First-principles data

Sc4SSe3Te2 [R3m, rhombohedral] by r2SCAN+D3(BJ) → formation energy per atom -1.78 eV/atom
NbTiC [R3m, rhombohedral] by r2SCAN → volumetric mass density 6.194 g/cc, mean distance to the closest neighbouring atom 2.136 Å, cell length a 6.138 Å, unit-cell parameter c 15.07 Å, average distance from the Nb site to its 3 nearest neighbors 2.184 Å
InGaMgO4 [R3m], -0.8% biaxial strain in the (0001) plane by revTPSS (remark: doubtful) → m_h* (harmonic average over directions) 2.691 m0
AuAlSiSe4 [I-4] by SevenNet-0 (machine-learned potential) → min. optical phonon freq. at Γ (imag. as negative) 29.77 cm⁻¹
Li3PO4 [Pnma, orthorhombic] by HSE06 → calculated VBM–CBM gap 7.89 eV [lab value: optical gap 8.16 eV (single crystal, 293 K, optical absorption edge at K = 100 cm-1)]
WSnO5 [C2, monoclinic] by MACE-MPA-0 (machine-learned potential) → min. optical phonon freq. at Γ (imag. as negative) 88.63 cm⁻¹
Pd2PtGe4 [R-3m, rhombohedral] by LDA → mean density of states in a window of roughly ±0.2 eV centred on E_F 0.363 states/eV per atom
CuCd5 [Cmmm, orthorhombic] by PET-OMAD-S (machine-learned potential) → VRH shear modulus G 7.65 GPa, modulus of elasticity (Hill average) 22.14 GPa, ΔE relative to P4/mmm 23.03 meV atom⁻¹, Poisson's ratio from the Hill-averaged bulk and shear moduli 0.447, v_L (polycrystal) 2.930 km s⁻¹, polycrystalline transverse sound velocity 0.910 km s⁻¹